DFT results

cubic Ga4P3N (space group P-43m, no. 215) by optB88-vdW => volume per atom 18.5 Å^3/atom
In2GeSiO7 (space group Cm) by LDA => volume per atom 12.1 Å^3/atom
monoclinic Ca4SnPbO8 (space group P2/m, no. 10) by PBE+D3 => volume per atom 13.8 Å^3/atom
MnP-type PdSi (space group Pnma) by PET-MAD-S 1.6 (machine-learned potential) => volume per atom 14.7 Å^3/atom [observed: volume 14.65 Å³/atom (diffraction)]
fluorite-type PtAl2 by PBEsol => volume per atom 17.1 Å^3/atom [observed: volume 17.20 Å³/atom (diffraction)]
BiSb (space group R3m) by PBE => volume per atom 34.4 Å^3/atom
monoclinic InGaScAlO6 (space group Cm, no. 8) by LDA => volume per atom 11.5 Å^3/atom
trigonal ordered GaTe0.5Se0.5 (space group P-3m1, no. 164) by PET-OMAD-S+D3(BJ) (machine-learned potential) => volume per atom 25.4 Å^3/atom
orthorhombic ordered Si0.25Ge0.75 (space group Imm2, no. 44) by GFN1-xTB (tight binding) => volume per atom 23.7 Å^3/atom
monoclinic NbW3S4Se4 (space group Cm, no. 8) by r2SCAN+D3(BJ) => volume per atom 19.6 Å^3/atom
rhombohedral ordered GaSe0.5S0.5 (space group R3m, no. 160) by PBE+D3(BJ) => volume per atom 23.0 Å^3/atom
BaPbHf2O6 (space group Amm2) by AM05 => volume per atom 14.3 Å^3/atom